First-principles data

CrSCl, 2D slab, two layers, parallel, Cl over Cl by r2SCAN+rVV10 → theoretical band gap 1.4 eV
Sc₃PS₂ (space group Immm, #71) by DFT-LDA → theoretical band gap 0.0 eV
Er₂B₃C₂ (space group Cmmm, #65) by HSE → theoretical band gap 0.0 eV
IrCoNb₂Si₂ (space group P4̄m2, #115), 1 + 1 superlattice by N12-SX → theoretical band gap 1.0 eV
SrY2Se2S2 (space group P2/m), 1 + 1 superlattice by r2SCANh → theoretical band gap 2.5 eV
TiSeHBr (space group R3m, #160) by HSE06+D3 → theoretical band gap 1.9 eV
CoTa₂ (space group I4/mcm, #140) by PBEsol+DMFT → theoretical band gap 0.0 eV; vs measured: band gap = 0 eV (C16, a metal, no gap)
CdZnC₂N₄ (space group R3̄m, #166), 1 + 1 superlattice by BEEF-vdW → theoretical band gap 2.2 eV
Sb2SSe2, sheet, two layers, parallel, Se over Se by HSE06+D3 → theoretical band gap 0.8 eV
ordered PbSe₀.₅S₀.₅ (space group P3̄m1, #164), 3 + 3 superlattice by HSE → theoretical band gap 0.8 eV; vs measured: PbSe0.5S0.5 (alloy, Fm-3m): band gap = 0.33 eV (300 K)
Ba2Ca2SeSTe2 (space group P-1), 2 + 2 superlattice by sX-LDA → theoretical band gap 1.8 eV
SrNa₂SeS (space group P3̄m1, #164), 4 + 4 superlattice by SCAN0 → theoretical band gap 4.4 eV